Calculated properties

[DFT-PBE] B2 cesium hydride(110) surface, 5.4 Å film: ionization energy = 2.86 eV
[vdW-DF-cx] ferroelectric lithium niobate(11-20) surface [R3c, No. 161], 10.3 Å film: ionization energy = 6.89 eV
[DFT-PBE] monoclinic gallium aluminum nitride GaAlN2(010) surface [Cm, No. 8], 7.9 Å film: ionization energy = 5.70 eV
[DFT-HSE06] Si2N2O [Cmc21], (010) surface, 11.0 Å film: ionization energy = 7.52 eV
[PBE0@PBE] tetragonal stannous fluoride(001) surface [P41212, No. 92], 10.7 Å film: ionization energy = 6.81 eV
[DFT-HSE06] trigonal magnesium zinc oxide MgZnO2(11-20) surface [P3m1, No. 156], 9.8 Å film: ionization energy = 6.80 eV
[DFT-PBE] cubic mercury telluride(110) surface [F-43m, No. 216], 11.5 Å film: ionization energy = 4.81 eV [experiment: HgTe (F-43m): ionisation energy 5.5 eV (photoelectric threshold)]
[DFT (LDA)] 4H-silicon carbide(10-10) surface, 8.0 Å film, hydrogen-capped: ionization energy = 4.98 eV
[HSE06@PBE] GeSi2N4 [P21/m], (010) surface, 7.5 Å film: ionization energy = 6.71 eV
[r2SCAN+rVV10] rhombohedral tungsten disulfide, freestanding sheet, 2 layers (remark: doubtful): ionization energy = 5.39 eV [experiment: WS2 (R3m): ionisation energy 5.74 eV (film, 1 layer)]
[DFT-PBEsol] CaMnO3 [Pnma], (100) surface, 10.6 Å film (remark: not the ground state): ionization energy = 5.47 eV
[r2SCAN+D3(BJ)] alpha-platinum dioxide [P-3m1, No. 164], freestanding sheet, 1 layer: ionization energy = 7.33 eV